Y2Se2Te [Immm, orthorhombic], (010) face, 8.4 Å film by PBEsol -> ionization potential 5.28 eV
Sc2Te3 [C2/m, monoclinic], (010) face, 12.2 Å film by LDA -> ionization potential 5.01 eV
Na3GaI4 [I4/mmm, tetragonal], (100) face, 6.4 Å film by HSE12 -> ionization potential 5.66 eV
Rb2PdH4 [P42/mnm], (100) surface, 8.7 Å film by r²SCAN+D3(BJ) -> ionization potential 4.54 eV
CdMn2Br6 [C2/m, monoclinic], 2D sheet, 2 layers by TM -> ionization potential 6.17 eV
Rb2MgHF3 [Immm, orthorhombic], (100) face, 8.1 Å film by PBEsol -> ionization potential 4.40 eV
SrTiO3 [R-3, rhombohedral], (10-11) face, 4.4 Å film by HSE06 -> ionization potential 5.86 eV [experimental value: SrTiO3 (cubic perovskite, Pm-3m): ionisation energy = 7.5 eV ((001) face, photoelectron spectroscopy)]
AlBiSe [P2_1/m, monoclinic], 2D sheet, 2 layers by r2SCAN -> ionization potential 4.50 eV
HfV2O6 [C2/m, monoclinic], (110) face, 9.7 Å film by AM05 -> ionization potential 4.26 eV
RbK3Na2As2 [P3m1], (11-20) surface, 5.3 Å film by HSE06 -> ionization potential 2.48 eV
CsRbAuP [Ama2, orthorhombic], (010) face, 15.2 Å film by LDA -> ionization potential 0.91 eV
K2PdF3Br [Amm2, orthorhombic], (010) face, 9.9 Å film by HISS+SOC -> ionization potential 6.57 eV
NaMg2AlSe4 [I-42m, tetragonal], (100) face, 12.6 Å film by SOGGA -> ionization potential 5.55 eV
BaPdP, (11-20) slab, about 8 Å thick (on the ordered crystal's own axes), with Ca for the outermost Ba by HISS -> ionization potential 4.01 eV
ordered In0.25Al0.75P0.5As0.5 [Cm, monoclinic], (010) face, 4.0 Å film by r2SCAN -> ionization potential 5.97 eV
HgVO3 [P-1, triclinic], 2D sheet, 1 layer by EV93 -> ionization potential 7.23 eV